In experiments on Y2Si2O7 (C2/m), the volume is 12.91 Å³/atom (100 K, diffraction). Calculations on Y2Si2O7 (Pnma) with r²SCAN yield a volume of 12.8 Å³/atom.
With r²SCAN+rVV10, we obtain for Sr6PbZr(BO3)6 (R-3) a volume of 13.0 Å³/atom.
Calculations on pyrochlore Ho2Hf2O7 with r²SCAN yield a volume of 12.8 Å³/atom.
With r²SCAN+rVV10, we obtain for tetragonal ordered Ga0.5Al0.5Sb (No. 122) a volume of 28.8 Å³/atom.
With r²SCAN, we obtain for trigonal Ta6MoN7 (No. 144) a volume of 10.7 Å³/atom.
With r²SCAN, we obtain for scheelite SrWO4 a volume of 14.7 Å³/atom.
Calculations on orthorhombic YCuMgS3 (No. 62) with r²SCAN yield a volume of 18.3 Å³/atom.
Calculations on orthorhombic RuIrSn8 (No. 21) with r²SCAN yield a volume of 23.3 Å³/atom.